PBE+D4 predicts that KF (space group Fm-3m) has a calculated lowest direct band-gap energy E_dir of 6.109 eV. Experiment gives it a band gap of 10.8 eV.

PBEsol predicts that hexagonal HfN (hafnium mononitride) (space group P6₃/mmc, no. 194) has an electronic DOS in a window of about ±0.4 eV centered on the Fermi energy of 0.232 states/eV per atom.

HSE06 gives a sheet of CrBr3 (space group R-3) (1 layer) an electron affinity of 4.50 eV.

HSE06@PBE gives a sheet of InGaSeTe (space group P3m1) (1 layer) a calculated band gap of 2.37 eV.

LDA predicts that orthorhombic FeCsSe₂ (space group Immm, no. 71) has an electronic DOS in a window of about ±0.4 eV centered on the Fermi energy of 0.668 states/eV per atom and a maximum local spin moment of 2.366 μB.

LDA gives a Fe_Mo center (site 2 of 2) in trigonal NbMo₂TiS₈ (space group P3m1, no. 156) (on 1 of 6 sublattice sites) (remark: doubtful: it includes the strain energy of another functional's geometry) a substitution energy of 2.85 eV.

PBEsol predicts that monoclinic NbTaScYO₈ (space group P2, no. 3) (remark: doubtful: the cell and its end members may not have kept one structure) has a ΔE_mix vs. P2 YScNb₂O₈ and P2 YScTa₂O₈ of -0.396 meV per atom.

PBEsol gives orthorhombic Pt₃Cs₂S₂Se₂ (space group Fmm2, no. 42) a mh* (harmonic average over directions) of 1.017 mₑ.

LDA predicts that a sheet of alpha-TiCl3 (space group R-3) (1 layer) has a cleaving energy of 0.18 J/m^2.

PBE+D4 gives the (311) surface of SrH2 (space group Fm-3m) (10.6 Å film) an electron affinity of 1.94 eV.

PBE+D3(BJ) predicts that gamma-InSe (space group R3m) has a cell length a of 4.033 angstrom, a unit-cell parameter c of 24.86 angstrom, a density of 5.512 g/cm3, an average nearest-neighbor distance of 2.659 angstrom and a mean interlayer distance of 8.288 angstrom. As measured, it has a = 4.002, c = 24.961 Å (gamma polytype, rhombohedral, X-ray diffraction) and a density of 5.53 g/cm³ (rhombohedral).

PBE predicts that Mn substituting for Ag in AgI (space group F-43m) (1 in 16) (remark: doubtful: the moment doesn't fit the electron count, so bands are partly filled on this k-mesh) has a total spin moment ms of the cell of 4.25 μB and a maximum local spin moment of 3.841 μB.

PBEsol gives tetragonal TaHfC₂ (space group P4/mmm, no. 123) a single-crystal elastic constant C13 of 118.6 GPa, a single-crystal elastic constant C33 of 670.1 GPa, a single-crystal elastic constant C44 of 189.1 GPa, a ν_VRH of 0.209, an isotropic aggregate VP of 6.534 km/s and a transverse acoustic velocity vT in polycrystalline form of 3.965 km/s.

r2SCAN gives the (001) surface of MoSi2-type Hf2Cu (space group I4/mmm) (11.2 Å film) (remark: doubtful: it includes the strain energy of another functional's geometry) a surface energy γ of 2.82 J/m^2.

r²SCAN+rVV10 gives hexagonal FeRbCl₃(101̄0) (space group P6₃/mmc, no. 194) (t_film = 12.2 Å) a maximum local spin moment of 3.539 μB.

PBEsol predicts that tetragonal Au₂AgNaF₈ (space group I422, no. 97) has an average volume per atom of 14.3 Å³/atom.

PBE predicts that monoclinic Al₂InAsSb₂(010) (space group Cm, no. 8) (t_film = 8.7 Å) has a surface energy γ of 0.47 J/m^2.

PBEsol predicts that GdN (space group Fm-3m) has an average volume per atom of 14.9 Å³/atom. In the lab, it shows a volume of 15.62 Å³/atom (diffraction).

HSE06@PBE gives the (100) surface plane of tetragonal SiO₂ (silicon dioxide) (space group I4₁/amd, no. 141) (t_film = 7.0 Å) a calculated lowest direct band-gap energy E_dir of 6.566 eV. In experiments on bulk SiO2 (P42/mnm), the optical gap is 8.75 eV (single crystal, 290 K, optical absorption threshold).

PET-OMat-S (machine-learned potential) predicts that a Va_N⁰ center in tetragonal ordered Hf₀.₅Zr₀.₅N (space group I4₁/amd, no. 141) (pure-element reservoirs, 32-atom supercell) has a formation enthalpy of 3.35 eV.

r2SCAN predicts that orthorhombic SnGe₂C₃(010) (space group Imm2, no. 44) (H-passivated thin film, t = 5.0 Å) has a surface energy referenced to the bulk and molecular H₂ of -0.270 J/m^2.

SevenNet-l3i5 (machine-learned potential) gives an O_N center (site 1 of 2) in monoclinic Ta₃CN₂ (space group Cm, no. 8) (on 1 of 12 sublattice sites) a substitution energy of -1.01 eV.

LDA predicts that monoclinic Co₃Se₄ (tricobalt tetraselenide) (space group C2/m, no. 12) has a net magnetic moment μ of 0.03 μB/atom.

LDA predicts that AlIn2GaAs4 (space group P-42m) has an average volume per atom of 24.8 Å³/atom.